DFT results

ordered Sc0.5In0.5N (space group R-3m, rhombohedral), uniaxial strain ∥ [0001]: +3%, transverse dimensions constant
functional: DFT-PBE
hole mass (harmonic mean over directions): 0.434 m_e
energy relative to the unstrained cell: 11.36 meV/atom
uniaxial stress, positive in tension: 9.762 GPa

zinc-blende HgSe (space group F-43m)
functional: DFT-PBEsol
remark: without LO-TO splitting
top optical phonon: 125 cm⁻¹
experiment: highest zone-centre phonon = 133 cm⁻¹ (90 K, Raman scattering)

rock-salt HgS (space group Fm-3m), started as rocksalt
functional: rev-vdW-DF2
density of states within about 0.4 eV of the Fermi level: 0.377 states/eV per atom
energy relative to the Cmcm structure: -97.58 meV/atom

Na2Sb2TeSe3 (space group Pm, monoclinic), (001) in-plane biaxial strain of -2%
functional: PBE+D3(BJ)
volume: 26.2 Å³ per atom

ordered Cs0.25K0.75Cl (space group Pm-3m, cubic), (001) in-plane biaxial strain of +1.6%
functional: DFT-PBE
energy relative to the unstrained cell: 1.658 meV/atom
mean in-plane stress, positive in tension: 0.519 GPa

SnSSe, 2D sheet, uniaxial strain εxx = -2.4%, x ∥ shortest lattice vector
functional: PBEsol+SOC
remark: doubtful
ionization potential: 6.13 eV

Ti2MoPtSi4 (space group Pm, monoclinic)
functional: PET-MAD-S 1.6 (machine-learned potential)
lowest optical phonon at the zone centre (negative if imaginary): 88.68 cm⁻¹

CdIn2Se2Te2 (space group C2, monoclinic)
functional: SevenNet-l3i5 (machine-learned potential)
energy of formation: -0.49 eV per atom

VSi5C6 (space group P-4m2), at 7.5 GPa
functional: DFT-PBEsol
volume: 10.2 Å³ per atom

B2 NiTi
functional: PET-OMat-S (machine-learned potential)
energy of formation: -0.36 eV per atom
experiment: formation enthalpy = -0.345 eV/atom (CsCl type, 298 K)

ZnSiN2 (zinc silicon nitride) (space group R3m, rhombohedral), pressurized to 15 GPa
functional: hybrid DFT (HSE06)
theoretical smallest direct gap: 2.424 eV

VTe2 (vanadium ditelluride), 2D sheet, in-plane strain: +2%, biaxial
functional: DFT-PBEsol
remark: doubtful
net moment: 0.25 μB per atom